Simulation summary

Crystal; Space group; Case; Functional; Remark; Result; experiment
Al5InN6; C2/m; -; DFT (LDA); -; volume 8.8 Å³/atom; -
LiGaSe2; R3m; +3.6% shear strain between [1-100] and [0001]; r2SCAN+D3(BJ); -; theoretical energy gap 0.25 eV; unstrained LiGaSe2 (Pna21): band gap = 3.34 eV (single crystal, 298 K)
Cu2O; Pn-3m; -; DFT (PBEsol); -; minimum optical phonon frequency ω_min at the Γ point (imaginary modes negative) 62.71 1/cm; -
cesium sodium lanthanum chloride; P4/mmm; pressurized to 2 GPa; HSE06@PBE; -; theoretical energy gap 5.29 eV; -
B2 CoFe; Pm-3m; -2% biaxial strain in the (001) plane; SevenNet-l3i5 (machine-learned potential); -; "energy relative to the unstrained structure 0.058 meV/atom; average in-plane stress (tensile positive) 0.166 GPa"; -
LiMnF3; R-3; -1.5% biaxial strain in the (11-20) plane; DFT (PBEsol); -; "maximum local spin moment 4.069 μB; energy relative to the unstrained structure 1.450 meV/atom; average in-plane stress (tensile positive) -1.367 GPa"; -
PbCdSeTe; R3m; +0.8% uniaxial strain along [0001]; AM05; -; volume 27.9 Å³/atom; -
wurtzite CdSe; P63mc; started as Cmc21; DFT (r2SCAN); -; volume 28.9 Å³/atom; volume = 28.05 Å³/atom (diffraction)
NaAuSe; P4/nmm; -; PET-OMat-S (machine-learned potential); without LO-TO splitting; top zone-centre optical mode 158 1/cm; -
Zr3Cr2Ga6 intermetallic; Pmmn; -; DFT (PBE); -; net magnetic moment μ 0.00 μB/atom; -
GeBiSbTe4; -; sheet, -1% biaxial strain in its plane; DFT (PBE); doubtful; valence band maximum below the vacuum level 4.60 eV; -
ordered Hg0.5Zn0.5Te; P3m1; -; Stillinger-Weber (force field); -; volume 30.9 Å³/atom; -
C2 Hf1 Si1; R3m; -; BLYP; doubtful; directionally averaged hole effective mass (harmonic mean) 1.334 m_e; -
ZrSnTe4; P3m1; -; rev-vdW-DF2; -; "mass density 6.298 g/cm³; mean distance to the closest neighbouring atom 2.938 angstrom; a-axis length 4.039 angstrom; lattice parameter c 13.44 angstrom; average distance from the Zr site to its 6 nearest neighbors 2.922 angstrom"; -
magnesium zinc oxide MgZn2O3; P3m1; P3m1 ordered phase, 17% dissimilar pairs; DFT (PBEsol); -; energy relative to the P3m1 ordering with 33% unlike pairs 2.555 meV/atom; -
copper aluminum telluride; P3m1; (0001) plane strained biaxially by -1%; DFT (PBEsol); -; "energy relative to the unstrained structure 1.997 meV/atom; average in-plane stress (tensile positive) -1.142 GPa"; -
ScGaN2; R3m; on the lattice of ScInN2; DFT (PBE); -; static dielectric constant κ 16.6; -
titanium tin sulfide TiSnS4; P-3m1; (0001) plane strained biaxially by +1.6%; PBE+D3(BJ); -; theoretical energy gap 0.24 eV; -
ordered Hf0.5Ti0.5Br2.5Cl1.5; P1; (001) plane strained biaxially by +3%; PBE+D3(BJ); -; "energy relative to the unstrained structure 3.678 meV/atom; average in-plane stress (tensile positive) 0.715 GPa"; -
yttrium scandium gallium nitride YScGaN3; P3m1; -; DFT (PBEsol); -; directionally averaged hole effective mass (harmonic mean) 0.648 m_e; -
ordered Sn0.5Si0.5C; P-4m2; -; B3LYP; -; theoretical Eg^dir 3.440 eV; -
tantalum vanadium sulfide Ta3VS10; Pmm2; -; optB88-vdW; -; volume 22.0 Å³/atom; -
trigonal GST147; -; (0001) plane strained biaxially by -0.5%; HSE06@PBE; doubtful: the step to a band edge, which was taken from another method's bands, may not hold here; theoretical energy gap 0.26 eV; GeSb4Te7 (amorphous): optical gap = 0.5 eV (film, optical transmission)
ordered GaSe0.5S0.5; -; two-dimensional crystal; hybrid DFT (HSE06); doubtful; valence band maximum below the vacuum level 6.73 eV; -